Calculated properties

At the GGA-PBE level, F6K2MgSn in No. 12 (remark: doubtful) shows a lowest zone-center optical phonon frequency (negative if imaginary) of -68.33 1/cm.
At the GGA-PBE level, BaO6Sc2Ti in No. 155 (under an applied pressure of 10 GPa) shows a relative volume variation of -7.929 %.
According to SevenNet-0 (machine-learned potential), Co8TaTi2W in No. 160 ((0001)-plane biaxial strain: -1%) has a strain energy of 2.385 meV/atom and an average in-plane stress (tensile positive) of -3.145 GPa.
According to HSEsol, alpha-alane (AlH3) ((0001)-plane biaxial strain: -2.4%) has a theoretical VBM–CBM gap of 3.3 eV. Experimentally, unstrained AlH3 (R-3c) has an optical gap of 3.72 eV (powder, UV-vis diffuse reflectance absorption edge).
At the DFT-LDA level, GaO3Sc in No. 194 ((11-20)-plane biaxial strain: -2.4%) shows a V/N of 10 Å3/atom.
According to SevenNet-l3i5 (machine-learned potential), tetragonal indium monotelluride in No. 140 (under an applied pressure of 4 GPa) has a V/N of 29 Å3/atom. As measured, InTe (Fm-3m) at ambient pressure has a volume of 29.22 Å³/atom (diffraction).
At the PET-OMAD-S (machine-learned potential) level, AlGa3P3Sb in No. 25 shows an incompressibility of 70 GPa.
According to PBE+U, As2Co2Cs2O7 in No. 8 has a unit-cell edge length a of 10.72 Å, a cell length b of 10.26 Å, a lattice constant c of 5.640 Å and a conventional unit cell angle β of 121.5 degrees.
At the DFT-LDA level, a 2D form of O2PbSn (+2% in-plane uniaxial strain perpendicular to the shortest lattice vector, other dimensions fixed) (remark: doubtful: the k-points may have missed a band edge, or a crossing of bands) shows a conduction band minimum below the vacuum level of 2.5 eV.
According to MEAM (force field), Fe5MnNi6 in No. 123 ((001)-plane biaxial strain: -3%) has a V/N of 11 Å3/atom.
According to PBE+D3(BJ), Ca2CuO2Cl2 in I4/mmm (+2.4% shear strain between [110] and [001]) has a density of states N(E) averaged over approximately E_F ± 0.2 eV of 0.126 states/eV per atom, a strain energy of 0.774 meV/atom and a shear stress σ_s of 0.648 GPa.
At the PW91+SOC level, fcc iridium shows a theoretical VBM–CBM gap of 0.0 eV. In the lab, it shows a band gap of 0 eV (fcc, a metal, no gap).
At the DFT-LDA level, NbReS2Te2 in Pmn21 (+1.2% biaxial strain in the (001) plane) shows a density of states N(E) averaged over approximately E_F ± 0.4 eV of 0.428 states/eV per atom, a strain energy of 3.267 meV/atom and an average in-plane stress (tensile positive) of 2.052 GPa.
According to rSCAN, zinc-blende ZnS in F-43m (+2% biaxial strain in the (111) plane, other dimensions held) has a theoretical lowest direct band-gap energy E_dir of 2.293 eV. In experiments on unstrained ZnS (sphalerite, F-43m), the band gap is 3.54 eV (298 K).
According to CHGNet 0.3.0 (machine-learned potential), SnSiO4 in Cmmm (+1% biaxial strain in the (001) plane) has a V/N of 10 Å3/atom.
At the LAK level, cubic perovskite cesium lead tribromide (ε_[110] = -1.5%, uniaxial) (remark: doubtful: the result may have an error that comes from the set-up or the analysis) shows a CBM effective mass of 0.26 mₑ.